| crystal | space group | system | measured | functional | cell volume per atom [Å³/atom] |
|---|---|---|---|---|---|
| Y2ZnSnO6 | C2/m | - | - | PBEsol | 12.4 |
| ordered MnP0.25As0.75 | Pm | ε_[001] = +3.6%, uniaxial | - | PBEsol | 13.2 |
| tetragonal double perovskite Sr2ZnWO6 | - | - | Sr2ZnWO6 (Fm-3m): volume = 12.59 Å³/atom (diffraction) | r2SCAN | 12.6 |
| C2H5NO2 | P1 | at 4 GPa | C2H5NO2 (P1) at ambient pressure: volume = 7.68 Å³/atom (100 K, diffraction) | HSE06+D3 | 6.8 |
| V10Fe | C2/m | - | - | r2SCAN | 12.9 |
| KTlCl4 | I41/a | (100) biaxial strain, ε = +1.5% | unstrained KTlCl4 (I41/a): volume = 30.33 Å³/atom (diffraction) | PET-MAD-S 1.6 (machine-learned potential) | 31.2 |
| TiPtNiZn | I-4m2 | - | - | r2SCAN | 13.6 |
| TiNb3CN3 | R3m | (10-10) biaxial strain, ε = -3% | - | r2SCAN | 10.2 |
| Li2HgSnS2Se2 | Fmm2 | - | - | BEEF-vdW | 25.4 |
| Sr2TiPtO6 | P4/mbm | - | - | MACE-MPA-0 (machine-learned potential) | 12.5 |
| MoN | Pnma | - | MoN (P63mc): volume = 10.01 Å³/atom (diffraction) | PBEsol | 9.8 |
| Ga3AlTeSe3 | P3m1 | - | - | rev-vdW-DF2 | 26.4 |
| Pb5Sn2Se7 | Immm | Immm order with 43% unlike pairs | - | r2SCAN | 28.9 |
| Ir3CuAl4 | I4/mmm | I4/mmm-ordered, unlike-pair fraction 42% | - | SevenNet-0 (machine-learned potential) | 13.7 |
| NbW3Se6Te2 | P-6m2 | - | - | rev-vdW-DF2 | 21.9 |
| TiIr2Al5 | I4/mmm | - | - | BEEF-vdW | 15.2 |
| Ni2Cu | P-3m1 | -0.75% biaxial strain in the (0001) plane | - | PET-OMat-S (machine-learned potential) | 10.9 |
| Al7P6Sb | Cm | - | - | MACE-MPA-0 (machine-learned potential) | 21.7 |
| C16H2Br2F10N4 | P-1 | - | volume = 12.45 Å³/atom (100 K, diffraction) | r2SCAN+D4 | 12.2 |
| Ca6SbP5 | P31m | - | - | GAM | 25.9 |
| NaSrSb | P63/mmc | ε_[1-100] = -0.5%, uniaxial | - | PET-MAD-S 1.6 (machine-learned potential) | 31.7 |
| TiFe3Al2 | P4/mmm | (001) biaxial strain, ε = -2.4% | - | MS2 | 12.0 |
| Ti5W4Ir | P4/mmm | - | - | r2SCAN-L | 15.8 |
| Ag3In | I4/mmm | ε_[001] = +1.6%, uniaxial | unstrained Ag3In (Pm-3m): volume = 17.79 Å³/atom (diffraction) | mBEEF | 18.4 |